Calculated properties

B2 caesium bromide was studied in PBE, where its volume per atom equals 42.4 Å^3/atom.

Fe3CoNi (R3m) was studied in MACE-MPA-0 (machine-learned potential), where its single-crystal elastic constant C11 equals 236.8 GPa, its single-crystal elastic constant C12 equals 109.1 GPa, its single-crystal elastic constant C13 equals 85.86 GPa, its single-crystal elastic constant C33 equals 281.0 GPa and its single-crystal elastic constant C44 equals 31.39 GPa.

ZrNb2TaSi8 (C222) (ε_biax = +3.6% in the (001) plane, all other strains zero) was studied in r2SCAN, where its average nearest-neighbor distance ⟨dNN⟩ equals 2.627 Å, its minimum first-shell distance around Zr equals 2.719 Å and its longest Zr–X distance (X = first-shell neighbor) equals 3.362 Å.

When BiOCl (P4/nmm) is measured, the volume is 18.49 Å³/atom (293 K, diffraction). tetragonal BiOCl (P4/nmm) was studied in PET-OMat-S+D3(BJ) (machine-learned potential), where its volume per atom equals 18.6 Å^3/atom.